Formula & Space group & System & Method & Remark & Result & experiment \\
\hline
Mg4CuSe5 & I4/mmm & - & SevenNet-0 (machine-learned potential) & - & lowest zone-center optical phonon frequency (negative if imaginary) -62.05 cm⁻¹ & - \\
BeZn$_{3}$S$_{4}$ & P3m1, No. 156 & - & PBE & doubtful & lowest zone-center optical phonon frequency (negative if imaginary) 61.87 cm⁻¹ & - \\
4H-silicon carbide & - & at 6 GPa & PBE & - & lowest zone-center optical phonon frequency (negative if imaginary) 190.8 cm⁻¹; relative permittivity ε$_{r}$ (electronic contribution, averaged over directions) 7.058 & SiC (4-layer polytype, P63mc) at ambient pressure: electronic permittivity = 6.56 (in the basal plane, long-wavelength limit of Cauchy fit to measured indices) \\
lutetium tantalate & P-4m2, No. 115 & - & PBEsol & - & lowest zone-center optical phonon frequency (negative if imaginary) -144.8 cm⁻¹ & - \\